* Mn5Ni [Amm2], +3% uniaxial strain along [010]: DFT-r2SCAN V/N 10.5 Å3/atom
* Ba2CuFeO3S [P4/nmm], -3.6% biaxial strain in the (100) plane: DFT-HSE06 magnetic moment per atom 0.62 μB/atom
* La2Y3ScS9 [P3m1]: DFT-HSE06 mass per unit volume 4.077 g/cc, average nearest-neighbour interatomic distance 2.738 Å, lattice constant a 4.404 Å, cell parameter along the c axis 21.30 Å, average distance from the S site to the atoms in its nearest-neighbour shell 3.050 Å
* Ga3SSe2 [P3m1], +0.75% biaxial strain in the (0001) plane: rev-vdW-DF2 calculated electronic band gap 0.58 eV
* urea (CH4N2O), at 1 GPa: rVV10 calculated electronic band gap 4.76 eV; vs experimental value: CH4N2O (P-421m) at ambient pressure: optical gap = 6.18 eV (optical data)
* MnPt9Zr2 [P4/mmm]: DFT-PBEsol formation energy from the elements -0.82 eV/atom
* AgAsF4 [Pmn21]: DFT-PBEsol (remark: doubtful) mh* (harmonic average over directions) 4.360 m_e
* ordered Lu2Si1.5Ge0.5O7 [R-3m]: mBJ me* 0.50 m_e